CeAg2In Heusler compound by EV93 → net magnetization 0.24 Bohr magnetons per atom
Ti2FeIr2PdZnGa [#24] by HSE06 hybrid DFT → net magnetization 0.23 Bohr magnetons per atom
FeCo2Ga4 [#139] by OFR2 → net magnetization 0.00 Bohr magnetons per atom
Ac2CrAlO6 [#123] by HSE06 hybrid DFT (remark: not the ground state) → net magnetization 0.30 Bohr magnetons per atom
VRhAuZn [I-4m2] by BEEF-vdW → net magnetization 0.34 Bohr magnetons per atom
SrOsF6 [#148], at the lattice parameters of BaOsF6 by HSE06 hybrid DFT → net magnetization 0.25 Bohr magnetons per atom
NaMnAs [#129], under 4.5 GPa pressure by r2SCAN meta-GGA (remark: doubtful: it relaxed to a cell whose proportions differ from the given one's by over 8%) → net magnetization 1.41 Bohr magnetons per atom
Ti3Pd2PtIn3 [#189], +2.4% uniaxial deformation along [0001] by HISS → net magnetization 0.40 Bohr magnetons per atom
CoTi2Se4 [C2/m] by DFT (PBEsol) → net magnetization 0.07 Bohr magnetons per atom
Mn3HgS4 [#25] by r2SCAN meta-GGA (remark: not the ground state) → net magnetization 1.88 Bohr magnetons per atom
thortveitite-type manganese(II) pyroarsenate, FM by HSE06 hybrid DFT → net magnetization 0.91 Bohr magnetons per atom
ScMnSi [Pnma] by DFT (PBEsol) → net magnetization 0.00 Bohr magnetons per atom
LaFeIrGa2 [#119], at the lattice parameters of LaFeIrSi2 by vdW-DF-cx → net magnetization 0.30 Bohr magnetons per atom
Hf2TiIrO8 [#12], -1.5% isotropic strain within the (001) plane by vdW-DF2 → net magnetization 0.08 Bohr magnetons per atom
CrFeIr2 [Pmmm], +3% biaxial strain in the (001) plane, other dimensions held by HSE06 hybrid DFT (remark: doubtful: the run may have ended in a false, metastable or unconverged electronic or spin state) → net magnetization 0.97 Bohr magnetons per atom
TiCrP8 [#5] by HSE06 hybrid DFT → net magnetization 0.20 Bohr magnetons per atom
Ni12In3Sn [#123] by DFT (PBEsol) → net magnetization 0.13 Bohr magnetons per atom
MnBeSe2 [#115], spin spiral, turn angle 120° by DFT (PBEsol) → net magnetization 0.00 Bohr magnetons per atom
tetrataenite (NiFe) by DFT-LDA → net magnetization 1.53 Bohr magnetons per atom [observed: Fe0.5Ni0.5 (alloy, Fm-3m): saturation moment per atom = 1.56 μB (single crystal, 300 K, disordered, volume magnetization)]
alpha-nickel(II) molybdate, (001) biaxial strain, ε∥ = +2.4%, ε⊥ = 0 by HSE06 hybrid DFT → net magnetization 0.33 Bohr magnetons per atom
Co3Ni4 [I4/mmm] by MS-B86bl → net magnetization 1.14 Bohr magnetons per atom
MnFeGa [#62] by r2SCAN meta-GGA → net magnetization 1.92 Bohr magnetons per atom
NbNi4 [#166] by WC → net magnetization 0.36 Bohr magnetons per atom
RuFe3Al4 [P4/mmm] by vdW-DF2 → net magnetization 0.26 Bohr magnetons per atom
Cr2AgS4 [Fd-3m], spins parallel by AM05 → net magnetization 0.72 Bohr magnetons per atom
SrFe2Se4 [#87], +1.6% isotropic strain within the (001) plane by v2-sregTM → net magnetization 0.63 Bohr magnetons per atom
CoNiAl2 [#225], at the lattice parameters of NiAgAl2 by r2SCAN meta-GGA → net magnetization 0.35 Bohr magnetons per atom
C4H12Br4FeN [#216] by r²SCAN+D3(BJ) → net magnetization 0.23 Bohr magnetons per atom
Au4MnSe4 [I-42m], on the lattice of Au4MnTe4 by HSE06 hybrid DFT → net magnetization 0.37 Bohr magnetons per atom
cubic BaFeO3 [Pm-3m], +2.4% uniaxial strain along [001] by r2SCAN meta-GGA → net magnetization 0.80 Bohr magnetons per atom [observed: unstrained BaFeO3 (cubic perovskite, Pm-3m): saturation moment per atom = 0.7 μB (powder, in a saturating field, magnetisation)]
Ba3NbFe2S9 [#164], under 2 GPa pressure by OFR2 → net magnetization 0.51 Bohr magnetons per atom
Mn3P [#63], -2.4% strain along [010], no Poisson relaxation by DFT (PBEsol) → net magnetization 0.31 Bohr magnetons per atom